According to HISS+SOC, hexagonal NaNbSe<sub>2</sub> [P-6m2] (remark: without LO-TO splitting) has a highest optical phonon frequency at Γ of 330 cm^-1.
At the r2SCAN level, tetragonal U<sub>2</sub>OsC<sub>2</sub> [I4/mmm] ((001)-plane biaxial strain: +3.6%) (remark: doubtful; without LO-TO splitting) shows a highest optical phonon frequency at Γ of 616 cm^-1.
At the HSE06 level, EuAuZn2Ge [I4mm] (remark: without LO-TO splitting) shows a highest optical phonon frequency at Γ of 201 cm^-1.
At the SevenNet-l3i5 (machine-learned potential) level, W5CoRu5Pt [Imm2] (remark: without LO-TO splitting) shows a highest optical phonon frequency at Γ of 197 cm^-1.
According to PET-MAD-S 1.6 (machine-learned potential), LiNaBi2Te4 [P2/m] (remark: without LO-TO splitting) has a highest optical phonon frequency at Γ of 159 cm^-1.
At the r2SCAN level, trigonal polonium [P3<sub>2</sub>21] (remark: without LO-TO splitting) shows a highest optical phonon frequency at Γ of 98 cm^-1.
At the HSE06 level, rhombohedral MgHf<sub>2</sub>Pt<sub>4</sub>Zn [R-3m] (remark: without LO-TO splitting) shows a highest optical phonon frequency at Γ of 280 cm^-1.
According to PET-OMat-S (machine-learned potential), tetragonal V<sub>3</sub>Fe<sub>2</sub> [P4/mmm] (remark: without LO-TO splitting) has a highest optical phonon frequency at Γ of 330 cm^-1.
According to r2SCAN+D3(BJ), tetragonal carbon disulfide [P4<sub>2</sub>/mnm] (remark: without LO-TO splitting) has a highest optical phonon frequency at Γ of 1543 cm^-1. In experiments on CS2 (Cmce), the highest zone-centre phonon is 1530 cm⁻¹ (ATR infrared).
According to PET-OMat-S (machine-learned potential), orthorhombic RuRhNiCu [Cmm2] (remark: without LO-TO splitting) has a highest optical phonon frequency at Γ of 255 cm^-1.
According to SevenNet-0 (machine-learned potential), tetragonal cesium tetrafluoroargentate(III) [P4/mmm] (remark: without LO-TO splitting) has a highest optical phonon frequency at Γ of 473 cm^-1.
According to MACE-MPA-0+D3(BJ) (machine-learned potential), monoclinic C<sub>4</sub>O<sub>2</sub>Se<sub>4</sub> [P2<sub>1</sub>/c] (remark: doubtful: it relaxed to a cell whose proportions differ from the given one's by over 8%; without LO-TO splitting) has a highest optical phonon frequency at Γ of 1549 cm^-1.
According to PET-OMAD-S (machine-learned potential), Pb3HgSe4 [P1] (remark: without LO-TO splitting) has a highest optical phonon frequency at Γ of 190 cm^-1.
According to PET-OMat-S (machine-learned potential), rhombohedral MgMn<sub>4</sub>Ga<sub>3</sub> [R-3m] (remark: without LO-TO splitting) has a highest optical phonon frequency at Γ of 312 cm^-1.
At the MACE-MPA-0 (machine-learned potential) level, monoclinic Co<sub>4</sub>Ni<sub>3</sub>Pd [P2/m] (remark: without LO-TO splitting) shows a highest optical phonon frequency at Γ of 272 cm^-1.
At the LDA level, tetragonal Zn<sub>2</sub>InBi<sub>2</sub> [I4/mmm] (remark: without LO-TO splitting) shows a highest optical phonon frequency at Γ of 154 cm^-1.